Calculated properties

Formula	Symmetry	experiment	Functional	Bulk modulus [GPa]
BaAg3Al2	Cmcm	-	DFT (r2SCAN)	60
6H-BaFeO3	-	BaFeO3 (Pm-3m): bulk modulus = 120 GPa (powder X-ray diffraction in a diamond-anvil cell to 50 GPa)	DFT (r2SCAN)	143
Dy3Mn2Co7	R-3m	-	DFT (r2SCAN)	122
Fe10OF19	Amm2	-	r²SCAN+U	113
Nd5Tl2Te2	Cmce	-	r²SCAN+rVV10	58
In3Se2S2	C2/m	-	r²SCAN+rVV10	48
Ba3Ni2O6	I4/mmm	-	DFT (r2SCAN)	104
Pr2Ir3Al	R-3m	-	DFT (r2SCAN)	158
TaMnB3	Cmcm	-	DFT (r2SCAN)	266
HfTiCu	P4/nmm	-	DFT (r2SCAN)	129
ThSc2Co	Cmcm	-	r²SCAN+rVV10	66
Cu8Ga7MoO16	P1	-	DFT (r2SCAN)	110
B20 rhodium germanide	-	-	DFT (r2SCAN)	97
GdCu2	P6/mmm	-	DFT (r2SCAN)	84
PrNb2Ir2	I4/mmm	-	DFT (PBEsol)	168
OsBe15Sn16As32	P-4	-	DFT (r2SCAN)	68
ScCo2B2	I4/mmm	-	DFT (r2SCAN)	184
Cu2MgO3	Pmmn	-	DFT (r2SCAN)	112
Mn2Sn	C2/m	-	DFT (r2SCAN)	70
Fe3Pt4Al	Pmmm	-	DFT (r2SCAN)	211
CaAl2Si2-type BaCd2As2	P-3m1	-	r²SCAN+rVV10	53
Ti4AlSi7	Pmm2	-	DFT (r2SCAN)	136
Gd(OH)2Cl	P2_1/m	-	DFT (r2SCAN)	55
Nb5Se4	I4/m	-	r²SCAN+rVV10	128